Computed values

compound & symmetry & case & functional & remark & result & measured \\
\hline
3R-tantalum disulphide & - & - & optB88-vdW & - & volume 19.6 Å³/atom & TaS2 (Fmm2): volume = 35.06 Å³/atom (diffraction) \\
monoclinic HfMgSi$_2$O$_7$ & C2 & +3% uniaxial deformation along [010], cell otherwise fixed & DFT (PBE) & - & energy relative to the unstrained cell 7.136 meV/atom; uniaxial stress, positive in tension 6.804 GPa & - \\
cupric telluride & - & sheet, under an in-plane biaxial strain of +3% & DFT (PBE) & doubtful & energy relative to the unstrained cell 9.591 meV/atom & - \\
Ge2Sb2Te5 & Cm & -3% biaxial strain in the (001) plane & DFT-LDA & - & calculated band gap 0.00 eV & unstrained Ge2Sb2Te5 (hexagonal): optical gap = 0.5 eV (indirect, r = 2, approximate, Tauc plot) \\
orthorhombic Al$_2$GaN$_2$As & Imm2 & - & MACE-MPA-0 (machine-learned potential) & - & formation energy -0.73 eV/atom & - \\
Pb3CdSe4 & R-3m & on the lattice of Pb3ZnSe4 & DFT (PBE) & - & calculated smallest direct gap 0.468 eV & - \\
tetragonal niobium monophosphide & I4$_1$md & - & DFT-LDA & - & volume 15.3 Å³/atom & - \\
MgZnO2 & P3m1 & - & SevenNet-l3i5 (machine-learned potential) & - & volume 12.3 Å³/atom & - \\